Simulation summary

We ran LDA on cubic Li3Bi (Fm-3m) and found that its mean atomic volume is 17 Å³ per atom. We ran GGA-PBEsol on cubic lithium sulfide (biaxial ε_∥ = -1.5%, (110) plane) (remark: doubtful) and found that its mean atomic volume is 15 Å³ per atom. Experiment gives unstrained Li2S (Fm-3m) a volume of 15.62 Å³/atom (diffraction). When tetragonal CuIr (P4/mmm, no. 123) is calculated with PW91, the mean atomic volume is 13 Å³ per atom. We ran LDA on B3 aluminum phosphide and found that its mean atomic volume is 20 Å³ per atom. When cubic aluminum arsenide (P = 3 GPa) is calculated with GGA-PBE, the mean atomic volume is 23 Å³ per atom. Experimentally, AlAs (F-43m) at ambient pressure has a volume of 22.67 Å³/atom (diffraction). When 3R-InCuO₂ is calculated with PET-OMAD-S (machine-learned potential), the mean atomic volume is 14 Å³ per atom. In experiments on InCuO2 (R-3m), the volume is 13.60 Å³/atom (diffraction). When Al2PAs (P3m1) is calculated with r²SCAN, the mean atomic volume is 22 Å³ per atom. We ran GGA-PBEsol on trigonal MgZnO₂ (P3m1, no. 156) ([0001] axis strained uniaxially by +1.5%) and found that its mean atomic volume is 12 Å³ per atom. When fluorite-type mercuric fluoride (P = 6 GPa) is calculated with r²SCAN, the mean atomic volume is 14 Å³ per atom. Experiment gives HgF2 (Fm-3m) at ambient pressure a volume of 14.17 Å³/atom (diffraction). We ran GGA-PBE on trigonal PdAuSiSb (P3m1, no. 156) and found that its mean atomic volume is 20 Å³ per atom. We ran PET-OMAD-S (machine-learned potential) on Al2ScInN4 (P4mm) and found that its mean atomic volume is 10 Å³ per atom. When rock-salt potassium chloride is calculated with r²SCAN, the mean atomic volume is 31 Å³ per atom. Experiment gives it a volume of 31.08 Å³/atom (298 K, diffraction). When hexagonal BaAuSb (P6₃/mmc, no. 194) is calculated with GGA-PBEsol, the mean atomic volume is 30 Å³ per atom. As measured, BaAuSb (P63/mmc) has a volume of 30.23 Å³/atom (diffraction). We ran LDA on half-Heusler zirconium nickel tin (F-43m, no. 216) and found that its mean atomic volume is 18 Å³ per atom. In experiments on it, the volume is 19.04 Å³/atom (diffraction). When HT-lithium cobalt oxide (P = 15 GPa) is calculated with PET-OMAD-S (machine-learned potential), the mean atomic volume is 7 Å³ per atom. In the lab, LiCoO2 (R-3m) at ambient pressure shows a volume of 8.04 Å³/atom (298 K, diffraction). We ran LDA on Ti2FeRe (P4/mmm) and found that its mean atomic volume is 13 Å³ per atom. When cubic diamond (carbon) (P = 20 GPa) is calculated with r²SCAN, the mean atomic volume is 5 Å³ per atom. Experimentally, C (Fd-3m) at ambient pressure has a volume of 5.67 Å³/atom (313 K, diffraction). When alpha-MoB2 (P6/mmm) (at 10 GPa) is calculated with LDA, the mean atomic volume is 8 Å³ per atom. In experiments on MoB2 (P6/mmm) at ambient pressure, the volume is 8.36 Å³/atom (diffraction). When orthorhombic GaAlPSb (Pmm2, no. 25) ([010] axis strained uniaxially by -1.2%) is calculated with GGA-PBEsol, the mean atomic volume is 24 Å³ per atom. When stishovite (SiO2) (P42/mnm) (at 16 GPa) is calculated with PET-OMAD-S (machine-learned potential), the mean atomic volume is 7 Å³ per atom. Measurements on SiO2 (P42/mnm) at ambient pressure find a volume of 7.79 Å³/atom (diffraction). We ran r²SCAN on rhombohedral AlAg (R-3m, no. 166) and found that its mean atomic volume is 16 Å³ per atom. We ran GGA-PBEsol on rock-salt PbSe (Fm-3m) and found that its mean atomic volume is 28 Å³ per atom. Measurements on it find a volume of 28.71 Å³/atom (diffraction). When rock-salt lanthanum monosulfide (P = 0.5 GPa) is calculated with PBE+D3, the mean atomic volume is 25 Å³ per atom. Measurements on LaS (Fm-3m) at ambient pressure find a volume of 25.08 Å³/atom (diffraction). We ran GGA-PBEsol on HgTe (F-43m) (at 6 GPa) and found that its mean atomic volume is 31 Å³ per atom. Measurements on HgTe (F-43m) at ambient pressure find a volume of 33.70 Å³/atom (diffraction). When tetragonal TaGeSi (I4mm, no. 107) is calculated with PET-OMAD-S (machine-learned potential), the mean atomic volume is 15 Å³ per atom. When orthorhombic HfTiSi₄ (F222, no. 22) is calculated with PET-OMat-S (machine-learned potential), the mean atomic volume is 15 Å³ per atom. When tetragonal LaRu₂Ge₂ (I4/mmm, no. 139) is calculated with GGA-PBE, the mean atomic volume is 19 Å³ per atom. When trigonal CdBeSSe (P3m1, no. 156) is calculated with LDA, the mean atomic volume is 20 Å³ per atom. We ran PET-OMat-S (machine-learned potential) on tetragonal AlBP₂ (P-4m2, no. 115) (biaxial ε_∥ = -2.25%, (110) plane) and found that its mean atomic volume is 16 Å³ per atom. We ran r²SCAN on rhombohedral AgGaSn (R3m, no. 160) and found that its mean atomic volume is 21 Å³ per atom. When hexagonal SrZn₅ (P6/mmm, no. 191) is calculated with PET-MAD-S 1.6 (machine-learned potential), the mean atomic volume is 18 Å³ per atom. Measurements on SrZn5 (Pnma) find a volume of 19.59 Å³/atom (diffraction). When tetragonal AlBAs₂ (P-4m2, no. 115) (P = 6 GPa) is calculated with PET-OMat-S (machine-learned potential), the mean atomic volume is 18 Å³ per atom.